According to vdW-DF3-opt2, D024 ZrPd3 (space group P63/mmc) has a length of lattice vector a of 5.639 Å and a c of 9.268 Å. In the lab, it shows a = 5.623, c = 9.254 Å (TiNi3 type).

At the optB88-vdW level, rock-salt LaSe shows a length of lattice vector a of 6.103 Å. Experiment gives LaSe (Fm-3m) a = 6.06 Å (rock-salt).

According to r2SCAN+D4, C15 HfCo2 (space group Fd-3m) has a net magnetic moment μ of 0.68 μB/atom.

At the r2SCAN+rVV10 level, monoclinic Hg2SO4 (space group P2/c, no. 13) shows an atomisation energy per atom of 3.36 eV atom⁻¹.

According to r2SCAN+D4, monoclinic MoAg2I4O14 (space group C2/c, no. 15) has a V/N of 14.4 A^3/atom. Experimentally, it has a volume of 14.80 Å³/atom (293 K, diffraction).

According to r2SCAN+D4, alpha-W2LuKO8 has a V/N of 12.7 A^3/atom. As measured, it has a volume of 12.85 Å³/atom (293 K, diffraction).

According to AFQMC, rutile SnO2 (single point on the r2SCAN geometry) has an atomisation energy per atom of 4.89 eV atom⁻¹. Experimentally, SnO2 (P42/mnm) has a cohesive energy of 4.7372 eV per atom (tetragonal, 0 K).

At the PBE+D3 level, PbTaSe2 (space group P-6m2) shows a V/N of 23.8 A^3/atom. Measurements on it find a volume of 23.96 Å³/atom (diffraction).